Computed values

- Ca$_6$CBi$_2$ (#225), temperature: 900, bands: hse06, carriers: holes, doping: 19: strained cells' levels (r2SCAN, without spin-orbit coupling) deformation potential constant for holes 1.5 eV
- Hg2Ga4GeSiP8 (P2), (001) surface: r2SCAN meta-GGA surface energy γ 0.85 J/m²
- IrPO$_4$ (#74): r2SCAN meta-GGA bulk modulus K 129 GPa
- BaSm$_2$PtO$_5$ (#127): r2SCAN meta-GGA rigidity modulus 62 GPa, modulus of elasticity in tension 163 GPa
- Ta$_3$Bi (#129): r2SCAN, with independent particles film k at 193 nm 2.86, 193 nm refractive index (RI) of the film 1.58, thickness for OD 3 at 193 nm 37 nm
- SrPt$_4$As$_6$ (#148): HSE06 hybrid DFT E$_{form}$ -0.80 eV/atom
- PbFe2O4 (Pnma), double counting: following, bands: pbesol, kelvin: 600, wavelength: 633: PBEsol+DMFT at 600 K with no U on the anions PM-state gap in the DMFT optical-response calculation 1.8 eV, reflectance at a wavelength of 633 nm from dynamical mean-field theory 22 %, α$_{DMFT}$(λ = 633 nm) 3.2 per μm, photon energy at which an insulator's DMFT absorption coefficient reaches 5 μm⁻¹ 2.2 eV, α$_{sol}$ (200 nm insulator film, DMFT) 32 %
- chalcopyrite BeSiAs$_2$: HSE06 with spin-orbit coupling where it matters, at 300 K HSE06 electron DOS mass 0.95 m_0
- HgCl2 (Cmce): HSE06 hybrid DFT calculated direct gap E$_g$^dir 4.39 eV; vs experiment: HgCl2 (Pnma): optical gap 4.45 eV (300 K, optical absorption edge)
- LuCo$_4$Sn$_3$Sb$_9$ (#146): r2SCAN+rVV10 ρ 8.30 g/cm³, decomposition energy (negative if stable) 62 meV per atom, cohesion energy 3.71 eV/atom
- NbC$_8$ (#191): r2SCAN meta-GGA net magnetic moment μ 0.21 μB per atom
- AlGeO$_3$ (#162), carriers: both: HSE06 with spin-orbit coupling where it matters, at 300 K HSE06 electron DOS mass 0.43 m_0, density of states effective mass of holes calculated with the HSE06 hybrid functional 0.90 m_0
- GdAl(BO$_3$)$_2$ (#72): r2SCAN meta-GGA E$_{form}$ -3.09 eV/atom
- BiRuF6 (R-3): HSE06 hybrid DFT calculated energy gap 2.65 eV
- Ba3Ge (Cmcm): r2SCAN+rVV10 atomic volume 45.7 A^3/atom
- Zn$_4$Be$_{13}$S$_{16}$ (#5): r2SCAN meta-GGA rigidity modulus 50 GPa, modulus of elasticity in tension 125 GPa
- BiSiTe3 (R-3), gap: HSE06, wavelength: 365, period: 100, width: 30, height: 150: an index that was given by hand (remark: with an index that was given by hand) wire-grid extinction ratio (ER) at λ = 365 nm 60.7 dB, transmittance of the wire-grid polariser at a wavelength of 365 nm 58 %, 365 nm refractive index (RI) of the film 3.97, film k at 365 nm 2.39
- ScSbSe3 (R3m), temperature: 600, bands: hse06, carriers: electrons, doping: 19: strained cells' stresses (r2SCAN+rVV10) P-wave modulus M as provided to AMSET 69 GPa
- Pa$_2$TlC (#166): r2SCAN meta-GGA rigidity modulus 39 GPa, modulus of elasticity in tension 102 GPa
- Mg$_7$AlTi$_{16}$O$_{32}$ (#215): r2SCAN meta-GGA ρ 4.06 g/cm³, decomposition energy (negative if stable) 12 meV per atom, cohesion energy 6.35 eV/atom
- Si3B3O9N (P-6c2): GW (G0W0@r2SCAN) calculated energy gap 8.00 eV
- Cu2MgHfO4 (P2/m): r2SCAN+U rigidity modulus 47 GPa, modulus of elasticity in tension 127 GPa
- Tb2Ni6CdAl8Si (Cmmm): r2SCAN meta-GGA ρ 6.26 g/cm³, total density of states (TDOS) at E$_F$ 0.328 per eV per atom
- GeB$_2$As$_4$O$_{11}$ (#5), (310)-oriented surface: r2SCAN meta-GGA surface energy γ 0.58 J/m²